Simulation summary

We ran mBJ on Cd2BeS2Se (space group P3m1) and found that its m_e* is 0.25 m_e.
We ran rSCAN on In2Ga3PSb4 (space group No. 160) and found that its cell volume per atom is 29.6 Å^3/atom.
We ran GGA-PBEsol on BaSrTi2O6 (space group No. 123) ((100)-plane biaxial strain: -1.2%) and found that its frequency of the lowest Γ-point optical mode (negative values denote imaginary frequencies) is -165.3 cm⁻¹, its mean high-frequency relative permittivity is 6.536 and its long-wavelength index of refraction (isotropic average) is 2.557. As measured, Ba0.5Sr0.5TiO3 (alloy, Pm-3m) has an electronic permittivity of 5.43 (298 K, square of refractive index, film deposited at 25% OMR, refractive index squared) and a refractive index of 2.37 (film, at 600 nm, 298 K).
We ran vdW-DF2 on PbSrZr2O6 (space group No. 38) and found that its m_e* is 1.23 m_e.
We ran r2SCAN+rVV10 on YGa2N3 (space group No. 164) and found that its computed electronic band gap is 1.59 eV.
When SiO2 (space group No. 141) is calculated with GGA-PBE, the cell volume per atom is 8.9 Å^3/atom. When SiO2 (P3221) is measured, the volume is 12.56 Å³/atom (diffraction).
We ran LAK on rock-salt TiC (space group Fm-3m) and found that its cell volume per atom is 10.4 Å^3/atom. In the lab, it shows a volume of 10.13 Å³/atom (diffraction).
When B2NSb (space group No. 187) is calculated with B3LYP, the computed electronic band gap is 0.00 eV.
We ran GGA-PBE on ZrRuN2 (space group No. 187) (in the unit cell of ZrTiN2) and found that its average distance from each atom to its closest neighbor is 2.208 angstrom and its average of the 6 shortest interatomic distances from the Ru site is 2.198 angstrom.
When RuNbN2 (space group No. 166) is calculated with MACE-MPA-0 (machine-learned potential), the frequency of the lowest Γ-point optical mode (negative values denote imaginary frequencies) is -216.2 cm⁻¹.
We ran GGA-PBE on ordered Sc0.5Al0.5N (space group No. 156) ((0001)-plane biaxial strain: -3%) and found that its cell volume per atom is 12.2 Å^3/atom.
We ran SevenNet-l3i5 (machine-learned potential) on MoV3O8 (space group No. 12) and found that its cell volume per atom is 10.9 Å^3/atom.
When GeSb2Te4 (space group No. 160) is calculated with rev-vdW-DF2, the cell volume per atom is 31.2 Å^3/atom.
When PtSTe (space group No. 187) is calculated with PET-OMat-S (machine-learned potential) (remark: doubtful: it includes the strain energy of another functional's geometry), the formation energy per atom is 0.10 eV per atom.
We ran GGA-PBE on a nanosheet of Ti2Si2S4TeSe3 (in the unit cell of Sn2Si2S4TeSe3) (remark: doubtful: a control may not isolate what it is meant to, or may not be quite as described) and found that its density of states N(E) averaged over approximately E_F ± 0.2 eV is 0.185 states/eV per atom.
We ran PBE+D3(BJ) on MoWSe4 (space group P-3m1) (-1.2% uniaxial strain along [11-20]) (remark: doubtful) and found that its m_e* is 0.51 m_e.
When In2PBr (space group No. 187) is calculated with rev-vdW-DF2, the computed electronic band gap is 0.69 eV.
When ordered PbS0.25Se0.75 (space group No. 123) (-4.5% [001] uniaxial strain, lateral dimensions fixed) is calculated with GGA-PBEsol (remark: without LO-TO splitting), the maximum zone-center phonon frequency (no LO-TO splitting) is 222 cm⁻¹.
We ran rev-vdW-DF2 on GaGe2SbTe5 (space group No. 156) and found that its mass density is 6.335 g/cm3, its average distance from each atom to its closest neighbor is 2.929 angstrom, its a is 4.200 angstrom, its c-axis lattice parameter is 16.73 angstrom and its average of the 6 shortest interatomic distances from the Ga site is 2.937 angstrom.
When spinel ZnGa2O4 (uniaxial strain ε = +1% along [111]) is calculated with MACE-MPA-0 (machine-learned potential), the energy difference ΔE with respect to the unstrained lattice is 0.845 meV/atom and the axial stress under uniaxial loading (tensile positive) is 2.502 GPa.
We ran r2SCAN+rVV10 on romarchite (SnO) ((001)-plane biaxial strain: +3.6%) and found that its energy difference ΔE with respect to the unstrained lattice is 24.53 meV/atom and its average of the two in-plane principal stresses (tension taken as positive) is 6.078 GPa.
When CsTiSSe (space group No. 25) is calculated with LDA, the formation energy per atom is -1.06 eV per atom.
We ran GGA-PBE on SnTiO2S2 (space group No. 65) and found that its formation energy per atom is -1.33 eV per atom.
We ran LDA on rhombohedral LaGaO3 (space group No. 167) and found that its computed electronic band gap is 3.96 eV. In experiments on LaGaO3 (Pnma), the band gap is 4.4 eV.
We ran PET-MAD-S 1.6 (machine-learned potential) on ordered In0.5Ga0.5Sb (space group No. 156) (applied [11-20]–[1-100] shear of +3%) and found that its energy difference ΔE with respect to the unstrained lattice is 2.213 meV/atom and its τ_shear is 0.739 GPa.
When CoAgCu (space group No. 44) is calculated with GGA-PBEsol, the average band velocity magnitude at E_F is 2.220 10⁵ m/s, the spin polarization near E_F is -76.43 % and the maximum site-projected spin moment is 1.578 Bohr magnetons.
When Mg3Hf2O7 (space group No. 36) is calculated with r²SCAN, the formation energy per atom is -3.38 eV per atom.
When LaYAl2O6 (space group R32) (+2.4% uniaxial strain along [0001], other dimensions held) is calculated with GGA-PBEsol, the hole conductivity effective mass (directional harmonic mean) is 1.661 m_e, the energy difference ΔE with respect to the unstrained lattice is 6.585 meV/atom and the axial stress under uniaxial loading (tensile positive) is 8.474 GPa.
We ran MACE-MPA-0+D3(BJ) (machine-learned potential) on Cd4Hg2SeS5 (space group P3m1) and found that its cell volume per atom is 26.2 Å^3/atom.
When Cr2MnSb3 (space group No. 164) is calculated with LDA, the net spin moment is 1.28 Bohr magnetons per atom.
We ran GGA-PBE on Ba3Ru2O7 (space group No. 139) (in the unit cell of Sr3Ru2O7) and found that its average distance from each atom to its closest neighbor is 2.131 angstrom and its mean first-shell distance at the Ba site is 2.753 angstrom.
When Na2CuP (space group No. 63) (+2.4% [100] uniaxial strain, lateral dimensions fixed) is calculated with GGA-PBEsol, the m_e* is 0.25 m_e.